HSE06 gives TaVSi2P2 in No. 99 a V/N of 14 A^3/atom.
HSE06 gives GeTe3 in No. 123 a V/N of 29 A^3/atom.
HSE06 predicts that NiWF6 in R-3 has a V/N of 14 A^3/atom.
HSE06 gives MoPt4 in No. 87 a V/N of 15 A^3/atom.
rev-vdW-DF2 gives Ruddlesden-Popper dibarium stannate a V/N of 17 A^3/atom. In the lab, Ba2SnO4 (I4/mmm) shows a volume of 16.17 Å³/atom (diffraction).
EAM (force field) predicts that WMo2 in No. 2 (+3% (010) biaxial strain) has a V/N of 16 A^3/atom.
rMS-RPBEl predicts that MgTa2Sn in No. 123 has a V/N of 19 A^3/atom.
r²SCAN gives InNbO4 in P2/c a V/N of 12 A^3/atom. Measurements on it find a volume of 11.96 Å³/atom (diffraction).
HSE06 gives ZrPtSn in No. 189 a V/N of 20 A^3/atom.
PET-MAD-S 1.6 (machine-learned potential) predicts that Fr3AtI2Br3Cl3 in No. 8 has a V/N of 39 A^3/atom.
PBEsol predicts that Mg3S2Se in No. 71 has a V/N of 18 A^3/atom.
vdW-DF gives full-Heusler NbFe2Al in No. 225 (+2% (110) biaxial strain) a V/N of 14 A^3/atom.